anti-rutile dititanium nitride, under uniaxial strain of -1.5% in the [110] direction by PBEsol → volume per atom 11.9 Å^3/atom [experimental value: unstrained Ti2N (P42/mnm): volume 12.37 Å³/atom (diffraction)]
BaGaSi (Pmmm) by optPBE-vdW → E_f -0.49 eV per atom
AgMg₂AlO₄ (I4̄2m) by r2SCAN → volume per atom 12.2 Å^3/atom
GeSi4C5 (I-4) by PBEsol → polarization-averaged long-wavelength refractive index 2.699
In₈PAs₅Sb₂ (R3m) by PBEsol → elastic modulus C44 21.64 GPa, Poisson's ratio νH in the Hill approximation 0.302, calculated Vickers hardness (empirical relation) 3.601 GPa, longitudinal sound speed in the polycrystalline material 3.900 km/s, aggregate shear-wave velocity VS 2.076 km/s, Debye temperature (elastic) 223.7 K
YNiAuZn (R3m), (0001) in-plane biaxial strain of +2.25% by PBEsol → DOS near EF (about ±0.2 eV) 0.570 states/eV per atom, average Fermi velocity 5.326 10⁵ m/s, ΔE vs. the undeformed cell 9.067 meV atom⁻¹, average in-plane stress (tensile positive) 3.487 GPa
KCuS (Cmcm) by N12 → mean clamped-ion dielectric constant 3.343, polarization-averaged long-wavelength refractive index 1.828
K₃AgCl₄ (Cmmm) by PBEsol → calculated E_gap 2.84 eV
HfFe₅ (P2/m) by r2SCAN → volume per atom 13.0 Å^3/atom
pilsenite (Bi₄Te₃) (R3̄m) by PBEsol → volume per atom 33.7 Å^3/atom [experimental value: volume 34.22 Å³/atom (diffraction)]
TaTi₂SiC₄ (P3m1) by PBEsol → DOS near EF (about ±0.2 eV) 0.347 states/eV per atom, shear modulus (VRH average) 65.95 GPa, aggregate Young's modulus Y (VRH) 177.1 GPa, elastic modulus C11 300.1 GPa, elastic modulus C12 140.8 GPa, elastic modulus C13 145.1 GPa
lead sulfide (P2₁/m), under 6 GPa by HSE06 (remark: without LO-TO splitting) → highest phonon wavenumber at q = 0 (without LO–TO splitting) 283 1/cm [experimental value: PbS (Fm-3m) at ambient pressure: highest zone-centre phonon 65 cm⁻¹ (at 300 K)]
TaTi₂Al₄ (I4/mmm) by PBEsol (remark: without LO-TO splitting) → highest phonon wavenumber at q = 0 (without LO–TO splitting) 446 1/cm
Ta₅Pt₂ (I4/mmm) by SevenNet-0 (machine-learned potential) → E_f -0.34 eV per atom
AgHg₂InSeS₃ (Cm) by HSE06 (remark: doubtful: it includes the strain energy of another functional's geometry) → enthalpy of mixing ΔH_mix from the Cm end members AgHg₂InS₄ and AgHg₂InSe₄ 3.320 meV atom⁻¹
rhombohedral selenium (R3̄), under 2 GPa by r²SCAN+D3(BJ) → lowest q = 0 optical phonon frequency ν_opt (minus sign if imaginary) 85.04 1/cm
Be₂SnGeAs₄ (I4̄), (001) in-plane biaxial strain of +2% by PBEsol → lowest q = 0 optical phonon frequency ν_opt (minus sign if imaginary) 84.59 1/cm
Mg₄AuIn (I422) by PBEsol → DOS near EF (about ±0.2 eV) 0.366 states/eV per atom, elastic modulus C11 58.37 GPa, elastic modulus C12 58.30 GPa, elastic modulus C13 45.03 GPa, elastic modulus C33 69.45 GPa, elastic modulus C44 13.18 GPa
BaAu (R-3m), on the lattice of BaIr by r2SCAN (remark: without LO-TO splitting) → highest phonon wavenumber at q = 0 (without LO–TO splitting) 123 1/cm
La₂InGa₃Al₄ (Amm2) by HSE06 → volume per atom 21.4 Å^3/atom
TaNb₂Cr₂Mo (Cmmm) by PBEsol → E_f 0.08 eV per atom
NbVAu₂ (P4/mmm) by PET-OMat-S (machine-learned potential) → volume per atom 16.7 Å^3/atom
ScZrAuZn (P4mm) by PBEsol → E_f -0.50 eV per atom
BaMg₂O₃ (Immm), under biaxial strain of -2.25% in the (010) plane, other dimensions fixed by MACE-MPA-0 (machine-learned potential) → ΔE vs. the undeformed cell 9.798 meV atom⁻¹, average in-plane stress (tensile positive) -5.541 GPa